When the (010) surface plane of orthorhombic dimolybdenum carbide (Mo₂C) [Pbcn] (9.0 Å thin film) is calculated with DFT-LDA, the average DOS within approximately ±0.2 eV of the Fermi level is 0.707 states/eV per atom. When a (110) film of TiN (about 8 Å thick, with Zr for the outermost Ti) is calculated with PBE+rVV10L, the workfunction is 3.45 eV. We ran MACE-MPA-0 (machine-learned potential) on rhombohedral MgSnAs₂ [R3m] and found that its formation energy from the elements is -0.27 eV per atom. When a gallium atom occupying a zinc lattice site in monoclinic ordered Mg₀.₇₅Zn₀.₂₅O [C2/m] (1-in-4 replacement) is calculated with SevenNet-l3i5 (machine-learned potential), the substitution energy is 1.30 eV. We ran DFT (PBE) on a neutral boron-site vacancy (site 2 of 4) in orthorhombic WFe₂B₃ [Amm2] (36-atom host supercell) and found that its average DOS within approximately ±0.4 eV of the Fermi level is 0.616 states/eV per atom, its spin polarization near the Fermi level is -26.01 %, its net spin magnetisation per cell is 18.6 μB and its largest local spin magnetic moment μ_spin is 1.676 μB. We ran PBE+D3(BJ) on a nanosheet of trigonal PtPBr [P3m1] (thickness 1 layer) and found that its cleavage energy E_cl is 0.39 J/m2. We ran DFT (PBEsol) on a neutral oxygen-site vacancy in scheelite zirconium germanate (24 atoms per supercell, pure elements as reference) and found that its defect formation enthalpy ΔH_f is 4.05 eV. We ran DFT (PBEsol) on the (112̄0) surface plane of trigonal strontium disilicide (SrSi₂) [P3̄m1] (9.9 Å thin film) and found that its average nearest-neighbour interatomic distance is 2.668 angstrom, its film thickness (nucleus to nucleus) is 8.414 angstrom and its shortest interatomic distance d_min is 2.363 angstrom. We ran PBE0@PBE on the (110) surface plane of gallium(III) phosphide (GaP) (5.8 Å thin film) and found that its EA is 4.51 eV. Measurements on it find an electron affinity of 3.74 eV ((110) face, photoemission ionisation energy less the band gap). We ran PET-MAD-S 1.6+D3(BJ) (machine-learned potential) on Nb2Br7Cl [Cm] and found that its Voigt–Reuss–Hill shear modulus is 8.78 GPa, its Young's modulus (Voigt–Reuss–Hill average) is 22.38 GPa, its highest Γ-point phonon frequency of the simulation cell is 285.5 cm⁻¹ and its alloy formation enthalpy from the C2/m parent compounds NbCl₄ and NbBr₄ is 4.653 meV/atom. We ran DFT-LDA on monoclinic LaTaO4 [P21/c] and found that its unit-cell edge length a is 7.534 angstrom, its unit cell dimension b is 5.491 angstrom, its unit-cell parameter c is 7.737 angstrom, its ρ is 8.113 g/cc, its average nearest-neighbour interatomic distance is 2.018 angstrom and its angle β between the conventional lattice vectors a and c is 100.9 degrees. In the lab, it shows a = 7.701, b = 5.561 Å (monoclinic P21/c, ceramic, powder XRD, on the paper's own axes). We ran DFT-LDA on the hexagonal IrPtAu₂ (112̄0) surface [P6̄m2] (5.5 Å thin film) and found that its average nearest-neighbour interatomic distance is 2.552 angstrom, its film thickness (nucleus to nucleus) is 4.106 angstrom and its shortest interatomic distance d_min is 2.407 angstrom. When the (101̄0) surface plane of zinc(II) oxide (ZnO) (11.4 Å thin film) is calculated with PBEsol+D3, the EA is 4.80 eV. When the (10-10) surface of ZnO (P63mc) is measured, the electron affinity is 4.6 eV ((10-10) face). We ran HSE06@PBE on a nanosheet of monoclinic ordered InSe₀.₇₅S₀.₂₅ [C2/m] (2L) and found that its calculated energy gap is 1.85 eV. When monoclinic MgZnCdO₃ [Cm] is calculated with DFT (PBE), the formation energy from the elements is -1.69 eV per atom. We ran DFT (PBE) on the (10-10) surface of Ta2NbN3 [P-62m] (4.4 Å film) and found that its average nearest-neighbour interatomic distance is 2.110 angstrom, its film thickness (nucleus to nucleus) is 2.786 angstrom and its shortest interatomic distance d_min is 2.057 angstrom.